First-principles data

Compound & Space group & Method & Result & experimental value \\
\hline
BaSr2ZnSi2O8 & P-3m1 & MACE-MPA-0 (machine-learned potential) & G$_{H}$ 46.30 GPa; Hill Young's modulus E$_{H}$ 120.7 GPa; single-crystal elastic constant C11 160.4 GPa; single-crystal elastic constant C12 80.24 GPa; single-crystal elastic constant C13 53.33 GPa; single-crystal elastic constant C33 233.2 GPa & - \\
AgCu & Pmmn, orthorhombic & PET-OMat-S (machine-learned potential) & G$_{H}$ 25.11 GPa; Hill Young's modulus E$_{H}$ 69.94 GPa; Poisson's ratio (Voigt–Reuss–Hill average) 0.393; speed of sound (longitudinal, polycrystalline) 3.866 km/s; aggregate shear-wave velocity V$_{S}$ 1.625 km/s; θ$_{D}$^el 222.0 K & - \\
MgPb$_{2}$SSe$_{2}$ & P$\bar{3}$m1, trigonal & MACE-MPA-0 (machine-learned potential) & G$_{H}$ 24.91 GPa; Hill Young's modulus E$_{H}$ 64.25 GPa; single-crystal elastic constant C11 78.88 GPa; single-crystal elastic constant C12 33.35 GPa; single-crystal elastic constant C13 38.19 GPa; single-crystal elastic constant C33 82.22 GPa & - \\
Ge$_{4}$O$_{9}$Sr & C2, monoclinic & MACE-MPA-0 (machine-learned potential) & G$_{H}$ 51.59 GPa; Hill Young's modulus E$_{H}$ 134.7 GPa; Poisson's ratio (Voigt–Reuss–Hill average) 0.306; speed of sound (longitudinal, polycrystalline) 6.231 km/s; aggregate shear-wave velocity V$_{S}$ 3.295 km/s; θ$_{D}$^el 465.9 K & - \\
wurtzite aluminum nitride & - & PET-OMAD-S (machine-learned potential) & G$_{H}$ 117.1 GPa; Hill Young's modulus E$_{H}$ 292.1 GPa; single-crystal elastic constant C11 370.1 GPa; single-crystal elastic constant C12 130.8 GPa; single-crystal elastic constant C13 93.83 GPa; single-crystal elastic constant C33 362.0 GPa & shear modulus = 137 GPa (ceramic, 298 K), Young's modulus = 310 GPa (hexagonal), C11 = 410 GPa (wurtzite, 300 K), C12 = 149 GPa (wurtzite, 298 K), C13 = 98.9 GPa (single crystal, 300 K), C33 = 390 GPa (wurtzite, 300 K) \\
As$_{2}$BGa$_{3}$Sb$_{2}$ & Pmm2, orthorhombic & PET-OMAD-S (machine-learned potential) & G$_{H}$ 36.36 GPa; Hill Young's modulus E$_{H}$ 91.97 GPa; Poisson's ratio (Voigt–Reuss–Hill average) 0.265; Vickers hardness (empirical model) 5.491 GPa; speed of sound (longitudinal, polycrystalline) 4.507 km/s; aggregate shear-wave velocity V$_{S}$ 2.550 km/s & - \\
As$_{3}$In$_{6}$P$_{2}$Sb & P$\bar{4}$m2, tetragonal & PET-OMAD-S+D3(BJ) (machine-learned potential) & G$_{H}$ 24.33 GPa; Hill Young's modulus E$_{H}$ 64.20 GPa; single-crystal elastic constant C11 96.93 GPa; single-crystal elastic constant C12 31.00 GPa; single-crystal elastic constant C13 49.28 GPa; single-crystal elastic constant C33 79.81 GPa & - \\
Ag$_{2}$BPd$_{6}$ & Fm$\bar{3}$m, cubic & PET-MAD-S 1.6 (machine-learned potential) & G$_{H}$ 48.79 GPa; Hill Young's modulus E$_{H}$ 131.3 GPa; single-crystal elastic constant C11 193.8 GPa; single-crystal elastic constant C12 115.2 GPa; single-crystal elastic constant C44 56.34 GPa; Poisson's ratio (Voigt–Reuss–Hill average) 0.345 & - \\
Mg3HgS2Se2 & R3m & SevenNet-0 (machine-learned potential) & G$_{H}$ 15.17 GPa; Hill Young's modulus E$_{H}$ 41.16 GPa; single-crystal elastic constant C11 72.87 GPa; single-crystal elastic constant C12 37.69 GPa; single-crystal elastic constant C13 31.99 GPa; single-crystal elastic constant C33 82.24 GPa & - \\
As$_{2}$Pd$_{2}$Y & P$\bar{3}$m1, trigonal & PET-OMat-S (machine-learned potential) & G$_{H}$ 21.18 GPa; Hill Young's modulus E$_{H}$ 59.06 GPa; single-crystal elastic constant C11 133.1 GPa; single-crystal elastic constant C12 64.64 GPa; single-crystal elastic constant C13 77.94 GPa; single-crystal elastic constant C33 131.6 GPa & - \\
Ir$_{6}$RhTi & Fm$\bar{3}$m, cubic & PBEsol & G$_{H}$ 218.1 GPa; Hill Young's modulus E$_{H}$ 540.5 GPa; single-crystal elastic constant C11 562.8 GPa; single-crystal elastic constant C12 237.1 GPa; single-crystal elastic constant C44 265.1 GPa; Poisson's ratio (Voigt–Reuss–Hill average) 0.239 & - \\
AlInGa4P4Sb2 & P1 & PET-OMAD-S (machine-learned potential) & G$_{H}$ 35.17 GPa; Hill Young's modulus E$_{H}$ 89.40 GPa; Γ-point frequency of the computational cell's topmost phonon branch 408.4 cm^-1; InGa$_{2}$P$_{2}$Sb–AlGa$_{2}$P$_{2}$Sb mixing energy (Cm endmembers as reference) 1.917 meV per atom; Poisson's ratio (Voigt–Reuss–Hill average) 0.271; Vickers hardness (empirical model) 5.310 GPa & - \\
Co$_{10}$NbTi & C2/m, monoclinic & SevenNet-0 (machine-learned potential) & G$_{H}$ 62.79 GPa; Hill Young's modulus E$_{H}$ 168.7 GPa; Γ-point frequency of the computational cell's topmost phonon branch 267.0 cm^-1; TiCo$_{5}$–NbCo$_{5}$ mixing energy (Cmmm endmembers as reference) -0.040 meV per atom; Poisson's ratio (Voigt–Reuss–Hill average) 0.343; speed of sound (longitudinal, polycrystalline) 5.473 km/s & - \\
AgAlCCl$_{4}$O & P$\bar{1}$, triclinic & HSE06+D3(BJ) & G$_{H}$ 4.72 GPa; Hill Young's modulus E$_{H}$ 12.21 GPa; Γ-point frequency of the computational cell's topmost phonon branch 2271 cm^-1; Poisson's ratio (Voigt–Reuss–Hill average) 0.294 & - \\
ScInWO6 & P-31c & MACE-MPA-0+D3(BJ) (machine-learned potential) & G$_{H}$ 71.50 GPa; Hill Young's modulus E$_{H}$ 186.1 GPa; single-crystal elastic constant C11 298.0 GPa; single-crystal elastic constant C12 139.1 GPa; single-crystal elastic constant C13 105.2 GPa; single-crystal elastic constant C33 177.7 GPa & - \\
Al$_{2}$In$_{2}$P$_{3}$Sb & R3m, rhombohedral & PET-MAD-S 1.6 (machine-learned potential) & G$_{H}$ 30.88 GPa; Hill Young's modulus E$_{H}$ 79.77 GPa; single-crystal elastic constant C11 110.8 GPa; single-crystal elastic constant C12 42.73 GPa; single-crystal elastic constant C13 35.57 GPa; single-crystal elastic constant C33 124.6 GPa & - \\
Al$_{3}$As$_{2}$P & P3m1, trigonal & PET-OMAD-S (machine-learned potential) & G$_{H}$ 37.15 GPa; Hill Young's modulus E$_{H}$ 95.12 GPa; single-crystal elastic constant C11 130.0 GPa; single-crystal elastic constant C12 48.07 GPa; single-crystal elastic constant C13 38.72 GPa; single-crystal elastic constant C33 138.2 GPa & - \\
HNaPd$_{2}$ & Fd$\bar{3}$m, cubic & optB88-vdW & G$_{H}$ 14.01 GPa; Hill Young's modulus E$_{H}$ 39.37 GPa; single-crystal elastic constant C11 82.61 GPa; single-crystal elastic constant C12 62.52 GPa; single-crystal elastic constant C44 17.50 GPa; Poisson's ratio (Voigt–Reuss–Hill average) 0.405 & - \\
Br$_{3}$Fr$_{2}$I$_{2}$Na$_{3}$ & C2/m, monoclinic & PBEsol & G$_{H}$ 6.54 GPa; Hill Young's modulus E$_{H}$ 17.00 GPa; Poisson's ratio (Voigt–Reuss–Hill average) 0.299; speed of sound (longitudinal, polycrystalline) 2.281 km/s; aggregate shear-wave velocity V$_{S}$ 1.220 km/s & - \\
Ag$_{7}$P & Fm$\bar{3}$m, cubic & GFN1-xTB (tight binding) & G$_{H}$ 23.40 GPa; Hill Young's modulus E$_{H}$ 66.01 GPa; single-crystal elastic constant C11 142.3 GPa; single-crystal elastic constant C12 113.9 GPa; single-crystal elastic constant C44 32.62 GPa; Poisson's ratio (Voigt–Reuss–Hill average) 0.411 & - \\
CaO$_{6}$WZn$_{2}$ & R3, rhombohedral & MACE-MPA-0+D3(BJ) (machine-learned potential) & G$_{H}$ 57.79 GPa; Hill Young's modulus E$_{H}$ 151.8 GPa; single-crystal elastic constant C11 236.2 GPa; single-crystal elastic constant C12 110.7 GPa; single-crystal elastic constant C13 86.35 GPa; single-crystal elastic constant C33 190.5 GPa & - \\
OSe$_{4}$Zn$_{5}$ & I$\bar{4}$m2, tetragonal & MACE-MPA-0+D3(BJ) (machine-learned potential) & G$_{H}$ 25.08 GPa; Hill Young's modulus E$_{H}$ 67.31 GPa; single-crystal elastic constant C11 115.1 GPa; single-crystal elastic constant C12 39.83 GPa; single-crystal elastic constant C13 61.03 GPa; single-crystal elastic constant C33 84.94 GPa & - \\
CaGaGeRh$_{3}$ & P$\bar{6}$m2, hexagonal & PBEsol & G$_{H}$ 76.12 GPa; Hill Young's modulus E$_{H}$ 194.9 GPa; single-crystal elastic constant C11 220.9 GPa; single-crystal elastic constant C12 75.68 GPa; single-crystal elastic constant C13 119.5 GPa; single-crystal elastic constant C33 295.9 GPa & - \\
ZrNbNiSi3 & Amm2 & PET-OMat-S (machine-learned potential) & G$_{H}$ 73.02 GPa; Hill Young's modulus E$_{H}$ 185.7 GPa; Poisson's ratio (Voigt–Reuss–Hill average) 0.272; speed of sound (longitudinal, polycrystalline) 6.349 km/s; aggregate shear-wave velocity V$_{S}$ 3.554 km/s; θ$_{D}$^el 470.8 K & - \\
MoNiRu$_{2}$ & P4/mmm, tetragonal & MACE-MPA-0 (machine-learned potential) & G$_{H}$ 127.9 GPa; Hill Young's modulus E$_{H}$ 334.3 GPa; single-crystal elastic constant C11 434.0 GPa; single-crystal elastic constant C12 209.6 GPa; single-crystal elastic constant C13 233.3 GPa; single-crystal elastic constant C33 376.4 GPa & - \\
GaN$_{4}$Sc$_{3}$ & Pmmm, orthorhombic & PBEsol & G$_{H}$ 142.2 GPa; Hill Young's modulus E$_{H}$ 349.0 GPa; Poisson's ratio (Voigt–Reuss–Hill average) 0.227; speed of sound (longitudinal, polycrystalline) 8.953 km/s; aggregate shear-wave velocity V$_{S}$ 5.319 km/s & - \\
SSr$_{4}$Te$_{3}$ & Pm$\bar{3}$m, cubic & PET-OMat-S+D3(BJ) (machine-learned potential) & G$_{H}$ 23.98 GPa; Hill Young's modulus E$_{H}$ 59.41 GPa; Γ-point frequency of the computational cell's topmost phonon branch 150.9 cm^-1; SrS–SrTe mixing energy (Fm$\bar{3}$m endmembers as reference) 70.91 meV per atom; Poisson's ratio (Voigt–Reuss–Hill average) 0.238; speed of sound (longitudinal, polycrystalline) 3.879 km/s & - \\
F$_{8}$Li$_{5}$Lu & I$\bar{4}$m2, tetragonal & PBEsol & G$_{H}$ 37.20 GPa; Hill Young's modulus E$_{H}$ 96.29 GPa; single-crystal elastic constant C11 133.4 GPa; single-crystal elastic constant C12 44.85 GPa; single-crystal elastic constant C13 48.71 GPa; single-crystal elastic constant C33 152.2 GPa & - \\
Ca$_{2}$Hf$_{2}$La$_{4}$NO & I4/mmm, tetragonal & PET-OMat-S (machine-learned potential) & G$_{H}$ 32.42 GPa; Hill Young's modulus E$_{H}$ 81.65 GPa; single-crystal elastic constant C11 103.5 GPa; single-crystal elastic constant C12 29.12 GPa; single-crystal elastic constant C13 37.88 GPa; single-crystal elastic constant C33 91.77 GPa & - \\
F$_{6}$PbRb$_{2}$Zn & Fm$\bar{3}$m, cubic & PET-MAD-S 1.6 (machine-learned potential) & G$_{H}$ 20.43 GPa; Hill Young's modulus E$_{H}$ 54.94 GPa; single-crystal elastic constant C11 110.6 GPa; single-crystal elastic constant C12 32.89 GPa; single-crystal elastic constant C44 12.89 GPa; Poisson's ratio (Voigt–Reuss–Hill average) 0.344 & - \\
CsKSSb$_{2}$Se$_{3}$ & P1, triclinic & GAM & G$_{H}$ 4.52 GPa; Hill Young's modulus E$_{H}$ 11.68 GPa; Γ-point frequency of the computational cell's topmost phonon branch 351.8 cm^-1; Poisson's ratio (Voigt–Reuss–Hill average) 0.292; speed of sound (longitudinal, polycrystalline) 2.093 km/s; aggregate shear-wave velocity V$_{S}$ 1.135 km/s & - \\
Cs$_{2}$KSc$_{3}$Te$_{6}$ & C2/m, monoclinic & PET-MAD-S 1.6 (machine-learned potential) & G$_{H}$ 20.37 GPa; Hill Young's modulus E$_{H}$ 50.41 GPa; Poisson's ratio (Voigt–Reuss–Hill average) 0.237; speed of sound (longitudinal, polycrystalline) 3.527 km/s; aggregate shear-wave velocity V$_{S}$ 2.070 km/s; θ$_{D}$^el 208.7 K & - \\